compound & space group & case & functional & remark & result & measured \\
\hline
TiSn$_{3}$S$_{6}$Se$_{2}$ & Cm, #8 & - & AM05 & - & calculated minimum vertical band gap 0.292 eV & - \\
Ti2HfCN2 & P3m1 & +1.2% biaxial strain in the (0001) plane & RPBE & - & density of states within about 0.2 eV of the Fermi energy 0.373 states/eV per atom; energy relative to the unstrained structure 4.661 meV atom⁻¹; average in-plane stress (tensile positive) 5.874 GPa & - \\
PbHgSe$_{2}$ & R$\bar{3}$m, #166 & - & PBEsol & - & average band velocity magnitude at E$_{F}$ 5.192 10⁵ m/s & - \\
ordered PbSe$_{0.5}$Te$_{0.5}$ & - & ultrathin sheet & HSE03 & - & valence band maximum below the vacuum level 4.59 eV & - \\
MnFe$_{2}$CoNi$_{8}$ & C2/m, #12 & - & SevenNet-0 (machine-learned potential) & - & V/N 11.1 Å^3/atom & - \\
Ta$_{3}$CN$_{2}$ & Amm2, #38 & - & r2SCAN & - & calculated band gap 0.00 eV & - \\
PtNi$_{3}$ & P2/m, #10 & - & PBE & - & magnetic moment per atom 0.53 μB/atom & Ni0.75Pt0.25 (alloy): saturation moment per atom = 0.44 μB \\
NaSb & P21/c & -0.8% biaxial strain in the (100) plane & r2SCAN & - & directionally averaged hole effective mass (harmonic mean) 0.684 mₑ; energy relative to the unstrained structure 0.607 meV atom⁻¹; average in-plane stress (tensile positive) -0.408 GPa & - \\
bcc Bi & - & - & PW91 & - & density of states within about 0.2 eV of the Fermi energy 0.644 states/eV per atom; average band velocity magnitude at E$_{F}$ 13.68 10⁵ m/s & - \\
ZrReSe$_{4}$ & P$\bar{6}$m2, #187 & under uniaxial strain of +2.4% in the [11$\bar{2}$0] direction, other dimensions fixed & rev-vdW-DF2 & - & density of states within about 0.2 eV of the Fermi energy 0.586 states/eV per atom & - \\
CoNiO$_{2}$ & P2/m, #10 & - & PBE & - & distance from cobalt to the closest atom in its first coordination shell 2.096 angstrom; longest Co bond length in the first coordination shell 2.127 angstrom & - \\
HgBa2Ca2Cu3O8 & P4/mmm & +1.6% uniaxial strain along [100] & optB88-vdW & doubtful & density of states within about 0.4 eV of the Fermi energy 0.145 states/eV per atom & - \\
TiSnO4 & Pnc2 & -2.4% uniaxial strain along [010] & GLLB-SC & doubtful & directionally averaged hole effective mass (harmonic mean) 1.823 mₑ & - \\
wurtzite CuCl & P6$_{3}$mc, #186 & ε$_{biax}$ = +1% in the (0001) plane, all other strains zero & SevenNet-l3i5 (machine-learned potential) & without LO-TO splitting & highest phonon wavenumber at q = 0 (without LO–TO splitting) 227 cm-1 & unstrained CuCl (F-43m): highest zone-centre phonon = 166 cm⁻¹ (4.2 K, inelastic neutron scattering) \\
CdI2-type HfSe$_{2}$ & - & - & PBE+D3(BJ) & - & V/N 24.2 Å^3/atom & - \\
ZrW$_{2}$N$_{3}$ & P$\bar{3}$m1, #164 & - & r2SCAN & doubtful: it includes the strain energy of another functional's geometry & ΔE$_{f}$ -0.53 eV per atom & - \\
ordered CdS$_{0.25}$Se$_{0.5}$Te$_{0.25}$ & Pm, #6 & [010] axis strained uniaxially by +1.5% & PBE & - & conduction-band effective mass 0.06 mₑ & - \\
ordered Mg$_{0.5}$Zn$_{0.5}$O & P3m1, #156 & (0001) plane strained biaxially by +0.8% & rigid-ion Morse (force field) & - & V/N 11.9 Å^3/atom & - \\
Al$_{4}$P$_{3}$N & P$\bar{4}$3m, #215 & - & LDA & - & calculated minimum vertical band gap 0.531 eV & - \\
TiSiC$_{2}$ & P6$_{3}$mc, #186 & - & optB88-vdW & doubtful & directionally averaged hole effective mass (harmonic mean) 1.599 mₑ & - \\
Zr$_{3}$Co$_{3}$GeSi$_{2}$ & P$\bar{6}$2m, #189 & - & SevenNet-0 (machine-learned potential) & - & G$_{VRH}$ 54.01 GPa; E$_{Hill}$ 145.2 GPa; single-crystal elastic constant C11 215.8 GPa; single-crystal elastic constant C12 118.1 GPa; single-crystal elastic constant C13 132.8 GPa; single-crystal elastic constant C33 201.9 GPa & - \\
VTaO4 & Cmmm & +2.4% uniaxial strain along [001] & PBE & - & cell length a 6.562 angstrom; lattice parameter b 6.683 angstrom; cell length c 3.109 angstrom; density 7.208 g/cm^3; mean nearest-neighbour (NN) spacing 2.006 angstrom; distance from vanadium to the closest atom in its first coordination shell 2.021 angstrom & - \\
TiSnS$_{4}$ & - & ultrathin sheet & PBE & - & mean nearest-neighbour (NN) spacing 2.485 angstrom; geometric thickness (center to center of the outermost atoms) 2.904 angstrom; cell length a 3.550 angstrom; lattice parameter b 6.301 angstrom; ⟨d⟩ from the Ti site to its 6 NNs 2.469 angstrom & - \\
GeZrN2 & R-3m & - & rVV10 & - & calculated minimum vertical band gap 1.196 eV & - \\
ordered Sc$_{0.75}$Al$_{0.25}$N & Pm, #6 & [100] axis strained uniaxially by +3% & LDA & - & calculated minimum vertical band gap 1.877 eV & - \\
ordered ZrS$_{1.5}$Se$_{0.5}$ & - & ultrathin sheet, under an in-plane biaxial strain of -0.8% & r2SCAN & - & mean nearest-neighbour (NN) spacing 2.557 angstrom; geometric thickness (center to center of the outermost atoms) 3.254 angstrom; distance from selenium to the closest atom in its first coordination shell 2.661 angstrom; longest Se bond length in the first coordination shell 2.741 angstrom & - \\
WS$_{2}$ & P6$_{3}$/mmc, #194 & (0001) plane strained biaxially by -2% & CHGNet 0.3.0+D3(BJ) (machine-learned potential) & - & V/N 17.4 Å^3/atom & unstrained WS2 (P63/mmc): volume = 17.68 Å³/atom (diffraction) \\
ordered In$_{0.25}$Ga$_{0.5}$Al$_{0.25}$Sb & R3m, #160 & (0001) plane strained biaxially by +3% & PBEsol & - & V/N 31.6 Å^3/atom & - \\
ordered TiSi$_{0.5}$Ge$_{0.5}$ & P2/m, #10 & - & PET-OMAD-S (machine-learned potential) & - & ΔE$_{f}$ -0.58 eV per atom & - \\
MnSiN$_{2}$ & Cm, #8 & [001] axis strained uniaxially by -1.5% & PBEsol & - & calculated band gap 0.00 eV & unstrained MnSiN2 (Pna21): band gap = 3.5 eV (powder, diffuse reflectance) \\
BiSbTe$_{3}$ & Immm, #71 & - & r2SCAN & - & cell length a 4.460 angstrom; lattice parameter b 6.388 angstrom; cell length c 23.11 angstrom; density 7.199 g/cm^3; mean nearest-neighbour (NN) spacing 3.108 angstrom & - \\
SnSe & - & ultrathin sheet, under an in-plane biaxial strain of +2.4% & r2SCAN & - & EA 3.26 eV & - \\